* B2 RuGa: PET-OMAD-S (machine-learned potential) (remark: without LO-TO splitting) top zone-centre optical mode 221 cm-1
* BiNbTe5 (Pm): PET-OMat-S (machine-learned potential) (remark: without LO-TO splitting) top zone-centre optical mode 277 cm-1
* TlAlP2 (R3m, #160): MACE-MPA-0 (machine-learned potential) (remark: without LO-TO splitting) top zone-centre optical mode 401 cm-1
* AgIn (P4/mmm, #123), +1.2% isotropic strain within the (001) plane: DFT (PBE) (remark: without LO-TO splitting) top zone-centre optical mode 124 cm-1
* Hf3ZrO8 (Cmmm): SevenNet-l3i5 (machine-learned potential) (remark: without LO-TO splitting) top zone-centre optical mode 665 cm-1
* isoferroplatinum (FePt3): DFT-LDA (remark: not the ground state; without LO-TO splitting) top zone-centre optical mode 201 cm-1
* Sr2PbNbO6 (P4/mmm): SevenNet-0 (machine-learned potential) (remark: without LO-TO splitting) top zone-centre optical mode 663 cm-1
* PbGe5 (I-4m2, #119): DFT-LDA (remark: without LO-TO splitting) top zone-centre optical mode 266 cm-1
* SnZr2GeO8 (Pmm2): SevenNet-0 (machine-learned potential) (remark: without LO-TO splitting) top zone-centre optical mode 692 cm-1
* L10 PtNi (P4/mmm), at 16 GPa: AM05 (remark: without LO-TO splitting) top zone-centre optical mode 310 cm-1
* Ga2AlSbAs2 (Imm2, #44): MACE-MPA-0+D3(BJ) (machine-learned potential) (remark: without LO-TO splitting) top zone-centre optical mode 335 cm-1
* NbMo3 (Cmmm, #65): DFT (PBEsol) (remark: without LO-TO splitting) top zone-centre optical mode 263 cm-1
* Zn2SeTe (P3m1): PET-OMat-S (machine-learned potential) (remark: without LO-TO splitting) top zone-centre optical mode 196 cm-1
* full-Heusler NbFe2Al, +0.75% isotropic strain within the (001) plane: DFT (PBEsol) (remark: without LO-TO splitting) top zone-centre optical mode 347 cm-1
* rock-salt RbCl (Fm-3m), at 1 GPa: MS2 (remark: without LO-TO splitting) top zone-centre optical mode 132 cm-1; vs lab value: RbCl (Fm-3m): highest zone-centre phonon 118 cm⁻¹ (film, far-infrared transmission)
* CoCuAl2 (P3m1): MACE-MPA-0 (machine-learned potential) (remark: without LO-TO splitting) top zone-centre optical mode 334 cm-1
* tetragonal GeO2, -3.6% [001] uniaxial strain: DFT (PBEsol) (remark: without LO-TO splitting) top zone-centre optical mode 826 cm-1; vs lab value: unstrained GeO2 (rutile-type, P42/mnm): highest zone-centre phonon 873 cm⁻¹ (300 K, micro-Raman spectroscopy)
* BaLa2Cu2O6 (I4/mmm, #139): SevenNet-0 (machine-learned potential) (remark: without LO-TO splitting) top zone-centre optical mode 521 cm-1
* NaAuTe (P4/nmm, #129): DFT-LDA (remark: without LO-TO splitting) top zone-centre optical mode 176 cm-1
* ThAu2 (P6/mmm, #191), at p = 3 GPa: DFT (PBEsol) (remark: without LO-TO splitting) top zone-centre optical mode 152 cm-1
* cassiterite (SnO2), ε_biax = +3% in the (001) plane, all other strains zero: RPBE (remark: without LO-TO splitting) top zone-centre optical mode 635 cm-1; vs lab value: unstrained SnO2 (rutile, P42/mnm): highest zone-centre phonon 776 cm⁻¹ (B2g Raman)
* Fe5Cu3 (I4/mmm, #139): EAM (force field) (remark: without LO-TO splitting) top zone-centre optical mode 270 cm-1
* InGaAlP3 (P3m1): DFT (PBEsol) (remark: without LO-TO splitting) top zone-centre optical mode 435 cm-1
* AuReO4 (I4_1/a, #88): SevenNet-l3i5 (machine-learned potential) (remark: without LO-TO splitting) top zone-centre optical mode 898 cm-1